[DFT (LDA)] TiNbO4 (R-3m): net magnetization = 0.15 Bohr magnetons per atom
[DFT-PBEsol] L12 Ni3Fe (No. 221), +1% biaxial strain in the (001) plane: net magnetization = 1.17 Bohr magnetons per atom; vs experiment: unstrained Fe0.25Ni0.75 (Pm-3m): saturation moment per atom 1.22 μB (single crystal, 300 K, atomically ordered, volume magnetization)
[DFT-PBE] calcite-type VBO3, spins ferromagnetic: net magnetization = 0.40 Bohr magnetons per atom; vs experiment: VBO3 (R-3c): net moment 0.362 μB/atom (from static magnetisation)
[DFT-r2SCAN] L10 NiFe, -1% biaxial strain in the (001) plane: net magnetization = 1.69 Bohr magnetons per atom; vs experiment: unstrained Fe0.5Ni0.5 (alloy, Fm-3m): saturation moment per atom 1.69 μB (experimental value quoted from Swartzendruber et al.)
[DFT-PBE] Co4Fe5V (No. 123) (remark: doubtful): net magnetization = 1.36 Bohr magnetons per atom
[DFT-PBEsol] Ni3CoHf2Si4 (No. 21): net magnetization = 0.08 Bohr magnetons per atom
[DFT-PBE] MnCoP (No. 189): net magnetization = 0.99 Bohr magnetons per atom; vs experiment: MnCoP (Pnma): saturation moment per atom 1 μB (approximate)
[DFT-PBEsol] NiFe7 (No. 187), -3% uniaxial strain along [0001], other dimensions held: net magnetization = 0.12 Bohr magnetons per atom
[DFT-r2SCAN] Cs2NiP2O7 (Cc): net magnetization = 0.17 Bohr magnetons per atom
[PBE+rVV10L] MnNiSSe (No. 160): net magnetization = 0.00 Bohr magnetons per atom
[vdW-DF2] NbFeS4 (No. 187), +3% biaxial strain in the (0001) plane: net magnetization = 0.30 Bohr magnetons per atom
[PBE+U] Mn2K2Rb4O5 (No. 136): net magnetization = 0.00 Bohr magnetons per atom
[PW91] AlRuBi2O6 (No. 225) (remark: doubtful): net magnetization = 0.06 Bohr magnetons per atom
[DFT (LDA)] VMoSe4 (No. 187): net magnetization = 0.13 Bohr magnetons per atom
[SCAN] Al2TiLaO6 (No. 164): net magnetization = 0.10 Bohr magnetons per atom
[PBE+U] MnMgSrF6 (No. 163): net magnetization = 0.56 Bohr magnetons per atom
[DFT-HSE06] H2InFeO4 (Pm): net magnetization = 0.00 Bohr magnetons per atom
[DFT-PBE] Ni2PtFe (No. 166): net magnetization = 1.06 Bohr magnetons per atom
[DFT-PBEsol] Fe2Ba2OS2F2 (No. 139), -3.6% uniaxial strain along [001]: net magnetization = 0.84 Bohr magnetons per atom
[DFT-PBE] Pt5CoGe5 (No. 11): net magnetization = 0.00 Bohr magnetons per atom
[DFT-PBE] ilmenite TiNiO3 (No. 148), +2.4% biaxial strain in the (0001) plane: net magnetization = 0.40 Bohr magnetons per atom; vs experiment: unstrained TiNiO3 (R-3): saturation moment per atom 0.446 μB (in a saturating field, 1.5 K, pulsed-field magnetisation)
[DFT-PBE] MnCo7 (P4/mmm): net magnetization = 1.39 Bohr magnetons per atom
[PBE+U] MnPdSr3O6 (No. 167): net magnetization = 0.00 Bohr magnetons per atom
[DFT-r2SCAN] FeSb2 (No. 140) (remark: not the ground state): net magnetization = 0.80 Bohr magnetons per atom